Calculated properties

Al<sub>3</sub>P<sub>2</sub>As (P3m1)
functional: PBEsol+D3(BJ)-ATM
volume: 21 Å³ per atom

PtPdTe<sub>4</sub> (C2/m), -1.6% biaxial strain in the (001) plane
functional: PET-MAD-S 1.6 (machine-learned potential)
volume: 25 Å³ per atom

CoAgAl2 (P4/mmm), -3.6% biaxial strain in the (001) plane
functional: LDA
volume: 13 Å³ per atom

GaAl<sub>2</sub>As<sub>2</sub>P (Cm), +2.4% uniaxial strain along [100]
functional: PET-OMAD-S (machine-learned potential)
volume: 22 Å³ per atom

Fe21In2B6 (Fm-3m)
functional: PBE
volume: 11 Å³ per atom

phenacite-type Ge<sub>3</sub>N<sub>4</sub>
functional: r2SCAN
volume: 12 Å³ per atom

Cu2NiAg (F-43m)
functional: PBEsol
volume: 13 Å³ per atom

fluorite CdF2 (Fm-3m)
functional: PBE
volume: 14 Å³ per atom
lab value: volume 13.03 Å³/atom (diffraction)

h-BN-type MgO
functional: PBE+D3(BJ)
volume: 11 Å³ per atom
lab value: MgO (Fm-3m): volume 9.35 Å³/atom (300 K, diffraction)

ordered Hf<sub>0.5</sub>Zr<sub>0.5</sub>Se<sub>2</sub> (P4/mmm)
functional: PET-MAD-S 1.6 (machine-learned potential)
volume: 24 Å³ per atom

MgZnSiO4 (I212121), +1.5% uniaxial strain along [010]
functional: rigid-ion Morse (force field)
volume: 12 Å³ per atom

cubic InP (F-43m), +2.4% uniaxial strain along [001]
functional: GFN1-xTB (tight binding)
volume: 27 Å³ per atom
lab value: unstrained InP (F-43m): volume 25.27 Å³/atom (diffraction)

Cs<sub>3</sub>CuS (P6<sub>3</sub>/mmc)
functional: PBEsol
volume: 51 Å³ per atom

Nb2Ru3 (R-3m)
functional: PET-OMat-S (machine-learned potential)
volume: 16 Å³ per atom

ScGa<sub>3</sub>O<sub>6</sub> (Cm)
functional: MACE-MPA-0+D3(BJ) (machine-learned potential)
volume: 11 Å³ per atom

HfPdGe2Si2 (C2), at 5 GPa
functional: PET-OMat-S (machine-learned potential)
volume: 16 Å³ per atom